Calculated properties

We ran rigid-ion Morse (force field) on Ba2ZrTiO6 (space group P4mm) (+1% uniaxial strain along [100]) and found that its mean atomic volume is 13.8 Å³/atom. We ran PBE+D3(BJ) on Hf2ZrSe3Te3 (space group Cm) (-1% strain applied along the [010] axis) and found that its mean atomic volume is 26.6 Å³/atom. We ran GGA-PBEsol on tin(IV) oxide (space group P3221) and found that its mean atomic volume is 16.5 Å³/atom. Experiment gives SnO2 (P42/mnm) a volume of 11.92 Å³/atom (diffraction). We ran PET-OMAD-S (machine-learned potential) on TaW (space group Cmme) (-1% (100) biaxial strain) and found that its mean atomic volume is 16.5 Å³/atom. We ran PET-OMat-S (machine-learned potential) on delta-dinickel silicide (+3% strain applied along the [100] axis) and found that its mean atomic volume is 11.1 Å³/atom. When unstrained Ni2Si (Pnma) is measured, the volume is 10.92 Å³/atom (diffraction). When ordered GaSe0.5S0.5 (space group P63mc) (-0.5% (0001) biaxial strain) is calculated with r2SCAN+D3(BJ), the mean atomic volume is 22.8 Å³/atom. When InAlPSb (space group R3m) (-1% (0001) biaxial strain) is calculated with SevenNet-l3i5 (machine-learned potential), the mean atomic volume is 28.1 Å³/atom. We ran DFT-LDA on TiSn2S5Se (space group P3m1) (+2.25% strain applied along the [0001] axis) and found that its mean atomic volume is 21.5 Å³/atom. When BN (space group P-6m2) (+1.5% biaxial strain in the (0001) plane) is calculated with r2SCAN+rVV10, the mean atomic volume is 9.0 Å³/atom. Experimentally, unstrained BN (F-43m) has a volume of 5.91 Å³/atom (diffraction). When HfWO5 (space group C2/m) (ordered, space group Cm, 86% unlike pairs) is calculated with GGA-PBEsol, the mean atomic volume is 14.0 Å³/atom. When copper(I) gallium oxide (space group R3m) (at 3 GPa) is calculated with WC, the mean atomic volume is 11.7 Å³/atom. As measured, CuGaO2 (R-3m) at ambient pressure has a volume of 11.32 Å³/atom (diffraction). We ran PET-MAD-S 1.6 (machine-learned potential) on TaWMoP3 (space group Amm2) (+2.4% uniaxial strain along [100]) and found that its mean atomic volume is 15.0 Å³/atom. We ran rev-vdW-DF2 on diyttrium triselenide (space group Pnma) (-1% (001) biaxial strain) and found that its mean atomic volume is 24.0 Å³/atom. We ran GGA-PBE on Ge2Si3 (space group C2/m) and found that its mean atomic volume is 21.6 Å³/atom. We ran GGA-PBEsol on Sb2POF (space group P4/nmm) and found that its mean atomic volume is 17.0 Å³/atom. When SnSi2CGe2 (space group I-4m2) (-0.8% biaxial strain in the (001) plane) is calculated with r2SCAN meta-GGA, the mean atomic volume is 18.9 Å³/atom. We ran MACE-MPA-0 (machine-learned potential) on Hf3Ni2Si3 (space group Cmcm) (-1% (001) biaxial strain) and found that its mean atomic volume is 15.1 Å³/atom. Measurements on unstrained Hf3Ni2Si3 (Cmcm) find a volume of 15.35 Å³/atom (diffraction). When TiTaC2 (space group P4/mmm) is calculated with PET-OMAD-S (machine-learned potential), the mean atomic volume is 10.4 Å³/atom. We ran MACE-MPA-0 (machine-learned potential) on Mg4Zn3O7 (space group R-3m) (+1.5% uniaxial strain along [0001]) and found that its mean atomic volume is 10.0 Å³/atom. We ran DFT-LDA on dhcp aluminium and found that its mean atomic volume is 16.0 Å³/atom. In experiments on Al (Fm-3m), the volume is 16.41 Å³/atom (diffraction). When CuAl3 (space group I4/mmm) is calculated with PET-OMat-S (machine-learned potential), the mean atomic volume is 15.1 Å³/atom. When Ga3P2As (space group F222) is calculated with GFN1-xTB (tight binding), the mean atomic volume is 23.0 Å³/atom. When GaAlNAs (space group P3m1) is calculated with GGA-PBEsol, the mean atomic volume is 16.5 Å³/atom. We ran SevenNet-l3i5+D3(BJ) (machine-learned potential) on rhombohedral barium metatitanate and found that its mean atomic volume is 13.1 Å³/atom. Experiment gives BaTiO3 (R3m) a volume of 12.83 Å³/atom (diffraction). When KScSTe (space group Pmm2) is calculated with PET-OMAD-S (machine-learned potential), the mean atomic volume is 35.7 Å³/atom. When SrTiO3 (space group P4/mbm) is calculated with MACE-MPA-0 (machine-learned potential), the mean atomic volume is 12.3 Å³/atom. In experiments on SrTiO3 (Pm-3m), the volume is 11.85 Å³/atom (diffraction). When Pb2NbTiO6 (space group Pmm2) is calculated with GGA-PBE, the mean atomic volume is 13.1 Å³/atom. When Hf2Zr2Ni2In5 (space group P2/m) is calculated with GGA-PBE, the mean atomic volume is 20.4 Å³/atom. When La4MnFeO8 (space group Cmmm) is calculated with PBE+U, the mean atomic volume is 14.5 Å³/atom. When Y2CdP2Br2 (space group R3m) is calculated with r2SCAN meta-GGA, the mean atomic volume is 29.4 Å³/atom. We ran GGA-PBEsol on CaSrTi2O6 (space group P4/mmm) and found that its mean atomic volume is 11.6 Å³/atom. We ran PET-OMAD-S (machine-learned potential) on ordered Cd0.4Zn0.6O (space group Immm) (at 4 GPa) and found that its mean atomic volume is 11.2 Å³/atom.